DFT results

formula  symmetry  system  method  remark  result  measured
α-Al2O3  R-3c  (0001) surface, 8.7 Å film  GGA-PBEsol  -  valence band maximum below the vacuum level 6.6 eV  -
Ni2AuIn2  P3m1  -  GGA-PBE  -  calculated Eg 0.0 eV  -
ZrTiCS  R3m  (11-20) surface, 5.0 Å film  GGA-PBE  -  electronic DOS in a window of about ±0.2 eV centered on the Fermi energy 0.556 states/eV per atom  -
InGaAsP  P3m1  (11-20) surface, 8.3 Å film  GGA-PBE  -  valence band maximum below the vacuum level 5.3 eV  -
W3GeSi5  No. 8  gallium on the silicon site (site 1 of 5), 1 in 15  r²SCAN  -  electronic DOS in a window of about ±0.4 eV centered on the Fermi energy 0.160 states/eV per atom  -
Cu2GaAlO4  Pnnm  (001) surface, 7.3 Å film  LAK  doubtful: it includes the strain energy of another functional's geometry  surface energy γ 1.3 J m-2  -
WMo3S6Se2  No. 156  neutral molybdenum vacancy (site 1 of 3), 36-atom cell, from the pure elements  PBE+D3(BJ)  -  defect formation energy 6.8 eV  -
Zn2SeTe  No. 160  bismuth on the selenium site, 25% Bi  GGA-PBE  doubtful  total magnetization of the cell 0.250 Bohr magnetons; highest spin magnetic moment among all atomic sites 0.067 Bohr magnetons  -
Au2CuSn3  R-3c  (11-20) surface, 3.7 Å film  GGA-PBEsol  -  electron work function 4.4 eV  -
SiGe  No. 4  neutral interstitial hydrogen atom, 32-atom cell, Ge-rich  rSCAN  doubtful: it includes the strain energy of another functional's geometry  defect formation energy 1.6 eV  -
CuH  P63mc  neutral O interstitial, 48-atom cell, Cu-rich  r²SCAN  doubtful: it includes the strain energy of another functional's geometry  defect formation energy -0.9 eV  -
silver aluminum telluride (AgAlTe2)  No. 6  nickel on the silver site (site 2 of 4), 1 in 8  GGA-PBE  doubtful: it includes the strain energy of another functional's geometry  substitution energy -0.2 eV  -
Mg4SeTe3  No. 156  neutral magnesium vacancy (site 3 of 4), under -1% of biaxial strain in the (0001) plane (on the ordered crystal's own axes), 32-atom cell, from the pure elements  GGA-PBE  doubtful: it includes the strain energy of another functional's geometry  defect formation energy 4.3 eV  -
antimony arsenide (SbAs)  No. 160  -  PW91  -  volume 27 Å³ per atom  SbAs (R-3m): volume 25.35 Å³/atom (diffraction)
sodium thallide (NaTl)  No. 227  -  PET-MAD-S 1.6 (machine-learned potential)  -  volume 26 Å³ per atom  volume 26.19 Å³/atom (diffraction)
Si5C7  P1  -  SCAN  -  directionally averaged hole effective mass (harmonic mean) 0.361 m_e; ΔE_mix vs. P43212 Si and P43212 C 111.1 meV atom⁻¹  -
MgSbSe3  No. 148  two-dimensional structure, 3 layers  HSE  -  valence band maximum below the vacuum level 6.4 eV  -
ScInAl2O6  No. 146  neutral indium vacancy, 40-atom cell, from the pure elements  SevenNet-0 (machine-learned potential)  -  defect formation energy 7.1 eV  -
HfZr2TiN4  No. 10  carbon on the nitrogen site (next to 2 Hf, 1 Ti and 3 Zr), 1 in 16  GGA-PBEsol  -  unit cell dimension a 5.457 Å; lattice parameter b 3.162 Å; cell parameter along the c axis 5.488 Å; average distance from the impurity site to the 6 nearest atoms 2.225 Å; relative change in volume per atom 0.528 %  -
palladium monosilicide (PdSi)  No. 198  -  PET-OMAD-S (machine-learned potential)  -  volume 14 Å³ per atom  PdSi (Pnma): volume 14.51 Å³/atom (diffraction)
ZrSn3S8  R-3m  neutral S vacancy (next to 3 Sn), 24-atom cell, from the pure elements  PET-MAD-S 1.6 (machine-learned potential)  -  defect formation energy 1.7 eV  -
α-MgH2  P42/mnm  (001) surface, 9.0 Å film  r²SCAN  -  electron affinity χ 1.7 eV  -
MgCd2Se2S  No. 4  -  r²SCAN  -  D_calc 4.543 g/cm^3; mean nearest-neighbour distance 2.520 Å; unit cell dimension a 7.318 Å; lattice parameter b 6.897 Å; cell parameter along the c axis 7.334 Å; conventional unit cell angle β 119.9 °  -
boron nitride (BN)  No. 187  carbon on the nitrogen site (site 1 of 2), 1 in 18  DFT-LDA  -  highest spin magnetic moment among all atomic sites 0.491 Bohr magnetons  -
SnSb2Te4  No. 166  two-dimensional structure, 2 layers  HSE  -  calculated Eg 0.5 eV  -
Mg4ZnO5  No. 71  (010) surface, 6.3 Å film  GGA-PBEsol  -  mean nearest-neighbour distance 2.097 Å; film thickness measured between the outermost atomic centers 4.295 Å; closest atom–atom distance 2.069 Å  -
TiMoAg2Al4  No. 123  -  GGA-PBEsol  -  electronic DOS in a window of about ±0.4 eV centered on the Fermi energy 0.653 states/eV per atom; spin polarization near the Fermi level 12.69 %; highest spin magnetic moment among all atomic sites 0.798 Bohr magnetons  -
Zn4Zr2SiGeN8  No. 1  -  PET-MAD-S 1.6+D3(BJ) (machine-learned potential)  -  VRH shear modulus G 70.68 GPa; Young's modulus (Voigt–Reuss–Hill average) 186.1 GPa; max. Γ phonon freq. (computed cell) 820.4 cm-1; VRH Poisson's ratio 0.317; longitudinal acoustic velocity (polycrystalline average) 6.808 km/s; shear sound speed (polycrystalline) 3.526 km/s  -
calcium disilicide (CaSi2)  -  (11-20)-cut slab, about 8 Å thick, with Sr for the outermost Ca  GGA-PBE  -  mean nearest-neighbour distance 2.651 Å; vertical distance between the top and bottom atoms 6.517 Å; distance from a substituted site to the nearest host atom in the film 3.293 Å  -
beta-Sn  I41/amd  (110) surface, 8.4 Å film  GGA-PBE  -  electronic DOS in a window of about ±0.2 eV centered on the Fermi energy 0.701 states/eV per atom  -
Cd4SeTe3  P3m1  P substituting for Te (site 1 of 3), 1 in 12  r²SCAN  -  calculated widest band gap in the vicinity of the Fermi level 0.816 eV; calculated HOMO-LUMO energy gap ΔEHL 0.000 eV  -
Mg2CdZnTe4  No. 1  -  HSE06@PBE  -  calculated widest band gap in the vicinity of the Fermi level 2.148 eV; calculated HOMO-LUMO energy gap ΔEHL 2.148 eV  -